[N12] monoclinic CuAgZnSiS2Te2 (C2, #5): volume = 23.1 Å³/atom
[PET-MAD-S 1.6 (machine-learned potential)] In3S4 (Fd-3m): bulk modulus = 61 GPa
[N12] kesterite CZTSe (I-4, #82), manganese at the tin position, 1-in-4 replacement: net spin moment of the cell = 3 μB, largest spin moment on one atom = 3.224 μB
[HSE] RhPoBr, neutral bromine vacancy in a sheet, pure-element reservoirs, 36-atom supercell: defect formation energy = 2.58 eV
[r²SCAN] triclinic Cu7GaAl4 (P-1, #2), (001) facet, slab thickness = 6.3 Å (remark: doubtful): density of states within about 0.2 eV of the Fermi level = 0.341 states/eV per atom
[r²SCAN] orthorhombic In2PAs (Pca21, #29), (100) facet, slab thickness = 3.6 Å: surface energy = 0.35 J/m2
[r²SCAN] orthorhombic In4GaB2As7 (Imm2, #44), neutral indium vacancy (site 1 of 2), pure-element reservoirs, 28-atom supercell: defect formation energy = 2.78 eV
[PET-MAD-S 1.6 (machine-learned potential)] orthorhombic BaAuGe2 (Cmcm, #63): energy of formation = -0.58 eV/atom
[DD-r²SCANH] orthorhombic LiH2SeI (Pmma, #51), arsenic at the selenium position, 1-in-8 replacement: calculated gap between filled and empty levels = 3.139 eV, net spin moment of the cell = 1 μB
[r²SCAN] cubic CoPt3 (Pm-3m, #221), nickel at the cobalt position, 1-in-8 replacement: density of states within about 0.4 eV of the Fermi level = 0.842 states/eV per atom, spin polarisation near the Fermi level = -22.33 %, largest spin moment on one atom = 2.276 μB
[GGA-PBEsol] Fe3Ge (Fm-3m): density of states within about 0.4 eV of the Fermi level = 0.888 states/eV per atom, spin polarisation near the Fermi level = -0.41 %, largest spin moment on one atom = 2.522 μB, magnetocrystalline anisotropy (positive for an easy axis) = 0.000 meV/atom, magnetocrystalline anisotropy per volume (positive for an easy axis) = 0.000 MJ/m³, orbital moment of the most magnetic element = 0.031 μB; vs measured: Fe3Ge (Pm-3m): ordered moment = 2.2 μB (for Fe, by magnetisation measurements)
[DFT-LDA] orthorhombic CdZnSeTe (I212121, #24), antimony at the selenium position (site 2 of 2), 1-in-8 replacement (remark: doubtful): substitution energy = 1.75 eV
[r²SCAN] KCuH2 (I-42d), neutral H vacancy, 32-atom cell, from the pure elements: defect formation energy = 1.45 eV
[HSE06+D3(BJ)] Ta3TeI7 (P63mc): calculated widest gap near the Fermi level = 1.222 eV, calculated gap between filled and empty levels = 1.222 eV
[GGA-PBEsol] monoclinic potassium ditungstate (K2W2O7) (P21/c, #14), (010) facet, slab thickness = 6.9 Å: electron affinity = 3.38 eV
[r²SCAN] RhPt2Cu5 (I4/mmm), neutral Rh-on-Cu antisite (next to 6 Cu, 4 Pt and 2 Rh), 32-atom cell: mean outward shift of the defect site's first shell of neighbours = 0.015 Å, largest shift of a host atom = 0.047 Å
[r²SCAN+D3(BJ)-ATM] La2PdO2 (I4/mmm), (100) surface, 7.9 Å film: surface energy = 0.89 J/m2
[LAK] tetragonal MgTl2SiSe4 (I-42m, #121): calculated smallest direct gap = 1.355 eV
[r²SCAN] trigonal Ti3TaSn2 (P-3m1, #164): density of states within about 0.4 eV of the Fermi level = 0.756 states/eV per atom
[r²SCAN] tetragonal Ru2NiAl3 (P4/mmm, #123), (110) facet, slab thickness = 6.3 Å: surface energy = 2.23 J/m2
[r²SCAN+SOC] W (Pm-3n), (311) surface, 5.1 Å film: density of states within about 0.2 eV of the Fermi level = 0.923 states/eV per atom
[LDA+U] ε-iron carbide, neutral oxygen interstitial, simulation box of 24 atoms: density of states within about 0.4 eV of the Fermi level = 0.489 states/eV per atom, spin polarisation near the Fermi level = -50.65 %, net spin moment of the cell = 48.46 μB, largest spin moment on one atom = 2.900 μB
[MS0] MgHg2Zn2Te5 (R3m), (11-20) surface, 4.5 Å film: ionization energy = 5.45 eV
[HSE] triclinic Y4Zr3O12 (P-1, #2), sulfur at the oxygen position (site 1 of 6), 1-in-24 replacement: substitution energy = 3.52 eV